Calculated properties

We ran GGA-PBEsol on ZnHgMg2Te4 (#25) (-0.8% isotropic strain within the (100) plane) and found that its calculated energy gap is 1.01 eV.
We ran HSE on AlAgS2 (#156) (+0.75% isotropic strain within the (11-20) plane) and found that its calculated energy gap is 2.91 eV. Experimentally, unstrained AlAgS2 (chalcopyrite, I-42d) has a band gap of 3.13 eV.
When HfAuGa (F-43m) (+3% biaxial strain in the (001) plane) is calculated with HSE, the calculated energy gap is 0.56 eV.
When ReNiPdSe6 (P312) is calculated with rVV10, the calculated energy gap is 0.00 eV.
When KH2N (#11) is calculated with SG4, the calculated energy gap is 2.21 eV.
When Au (Fm-3m) (+1.5% biaxial strain in the (111) plane) is calculated with r²SCAN, the calculated energy gap is 0.00 eV. Experimentally, unstrained Au (Fm-3m) has a band gap of 0 eV (a metal, no gap).
We ran HSE on LiIrSSe (R3m) and found that its calculated energy gap is 1.76 eV.
We ran HSE on SnSc2MgN4 (#121) and found that its calculated energy gap is 3.21 eV.
When tetragonal Nb4N3 is calculated with PBEsol+DMFT, the calculated energy gap is 0.00 eV. As measured, NbN0.75 (alloy) has a band gap of 0 eV (metallic, no gap).
When Ca4PBiO (I4mm) is calculated with mBEEF, the calculated energy gap is 1.51 eV.
When SiBiTe3 (#162) is calculated with DFT-LDA, the calculated energy gap is 0.75 eV. Measurements on SiBiTe3 (R-3) find a band gap of 0.25 eV (infrared absorption edge).
We ran HSE on Mn3Ir3CrV (#187) (+2% axial strain in the [11-20] direction) and found that its calculated energy gap is 0.00 eV.